Calculated properties

We ran HSE on Hf2NbMo3 (R-3m) (+1% biaxial strain in the (0001) plane) and found that its theoretical band gap is 0.00 eV.

We ran GGA-PBEsol on As1 Br1 Cl2 Mn3 (Pm, no. 6) ((010) plane strained biaxially by -0.5%) and found that its maximum distance from As to its first-shell neighbors is 2.463 Å.

We ran rSCAN on Au1 Ta2 (Fmmm, no. 69) and found that its theoretical band gap is 0.00 eV.

When Zr2Hf2C3N (R-3m) (on the lattice of Zr2Ti2C3N) is calculated with SCAN+rVV10, the density of states within about 0.2 eV of the Fermi energy is 0.138 states/eV per atom.

When Pb3 S1 Se3 Zn1 (Cm, no. 8) is calculated with SG4, the average electron effective mass is 0.26 m_0.

We ran HSE on β-Li3TaO4 (under uniaxial strain of -1% in the [100] direction) and found that its theoretical band gap is 6.24 eV. Experimentally, unstrained Li3TaO4 (C2/c) has a smallest direct gap of 4.85 eV (diffuse reflectance).

We ran OFR2 on Co1 Cu2 Pt2 (P-3m1, no. 164) (under uniaxial strain of +1.2% in the [0001] direction) and found that its total magnetic moment per atom is 0.44 μ_B/atom.

When Ba1 F1 Rb1 Te1 (P4/nmm, no. 129) is calculated with LMBJ (remark: doubtful), the mh* (harmonic average over directions) is 1.562 m_0.

When Al1 H1 P1 Rb1 (P63mc, no. 186) is calculated with GGA-PBEsol, the mh* (harmonic average over directions) is 0.904 m_0.

When Mg3 O8 Si2 Sn1 (C2/m, no. 12) ((100) plane strained biaxially by +2%) is calculated with DD-RSH-CAM, the theoretical minimum vertical band gap is 4.812 eV.

We ran r²SCAN on Pb3O4 (Pbam) (-0.5% biaxial strain in the (001) plane) and found that its mh* (harmonic average over directions) is 0.521 m_0, its total energy per atom referenced to zero strain is 0.226 meV/atom and its avg. in-plane stress (+ = tension) is -0.429 GPa.

We ran HSE06+BSE on C4H8N3O4As (P1) (at 0.5 GPa) and found that its exciton binding energy (lowest direct state) is 1.551 eV, its E_opt (first bright exciton) is 3.193 eV and its 589 nm refractive index with excitonic contributions included is 1.872.

We ran GGA-PBEsol on B6 Sc1 V2 (P6/mmm, no. 191) (ordered, space group P6/mmm, 42% unlike pairs) and found that its density of states within about 0.4 eV of the Fermi energy is 0.296 states/eV per atom, its G_VRH is 250.9 GPa, its Young's modulus (Voigt–Reuss–Hill average) is 569.9 GPa, its single-crystal elastic constant C11 is 651.7 GPa, its single-crystal elastic constant C12 is 85.91 GPa and its single-crystal elastic constant C13 is 112.4 GPa.

We ran LDA on YFe2GeP (I4mm) (+2.4% uniaxial strain along [110], other dimensions held) and found that its theoretical band gap is 0.00 eV.

We ran HSE on CoNi3Al4 (P4/mmm) and found that its minimum optical phonon frequency ω_min at the Γ point (imaginary modes negative) is 159.0 cm-1.

When InTlF6 (R-3) is calculated with GGA-PBEsol, the volume is 15.4 Å3/atom.

We ran GGA-PBEsol on Co1 Fe3 Mn2 Pt2 (Pmm2, no. 25) and found that its volume is 12.8 Å3/atom.

We ran GGA-PBEsol on Be1 Cd3 Mg2 Se6 (P3m1, no. 156) and found that its volume is 25.7 Å3/atom.

We ran PET-OMat-S (machine-learned potential) on Ag1 Mg3 Y4 (P4/mmm, no. 123) ((110) plane strained biaxially by -1.5%) and found that its volume is 25.9 Å3/atom.

When C2H6N10O2 (P-1, no. 2) (pressure: 6 GPa) is calculated with PET-OMat-S+D3(BJ) (machine-learned potential) (remark: doubtful: it relaxed to a cell whose proportions differ from the given one's by over 8%), the minimum optical phonon frequency ω_min at the Γ point (imaginary modes negative) is 81.77 cm-1.

We ran HSE06+D3(BJ) on C9H5N (P-1, no. 2) ((001) plane strained biaxially by +0.75%) and found that its theoretical minimum vertical band gap is 3.947 eV.

We ran r²SCAN on Pb2MgSTeSe (Cm) and found that its formation energy from the elements is -0.81 eV per atom.

We ran r²SCAN+rVV10 on Sn2 Ta1 Te6 (C2/m, no. 12) and found that its average Sn-site bond length (6 nearest neighbors) is 2.979 Å.

When O1 Sc2 Ti1 (P63/mmc, no. 194) is calculated with GGA-PBEsol, the density of states within about 0.2 eV of the Fermi energy is 0.852 states/eV per atom.

When Nb1 S2 (R-3m, no. 166) is calculated with HISS, the density of states within about 0.2 eV of the Fermi energy is 0.511 states/eV per atom and the Fermi-surface average of vF is 5.265 10⁵ m/s.

We ran r²SCAN+rVV10 on Sn5S7 (P-3m1) (-0.8% biaxial strain in the (0001) plane) and found that its density of states within about 0.4 eV of the Fermi energy is 0.352 states/eV per atom and its avg. in-plane stress (+ = tension) is -0.880 GPa.

When S4 Sc3 (C2/m, no. 12) ((010) plane strained biaxially by -2.25%) is calculated with PET-OMat-S (machine-learned potential), the total energy per atom referenced to zero strain is 9.633 meV/atom and the avg. in-plane stress (+ = tension) is -3.508 GPa.

When I3 In1 K1 (R3, no. 146) is calculated with GGA-PBEsol, the theoretical band gap is 0.35 eV.

When Cd2 P4 Si1 Sn1 (I-4, no. 82) is calculated with WC, the mh* (harmonic average over directions) is 0.257 m_0.

When Ge3 Ni1 Pt2 Zr3 (P3m1, no. 156) ((11-20) plane strained biaxially by -0.5%) is calculated with PET-OMAD-S (machine-learned potential), the total energy per atom referenced to zero strain is 0.711 meV/atom and the avg. in-plane stress (+ = tension) is -1.241 GPa.

We ran GGA-PBEsol on Be1 Li2 Si1 Te4 (Ama2, no. 40) and found that its formation energy from the elements is -0.33 eV per atom.

We ran M05-2X on Br5 I1 In2 K2 (P1, no. 1) and found that its theoretical minimum vertical band gap is 4.144 eV.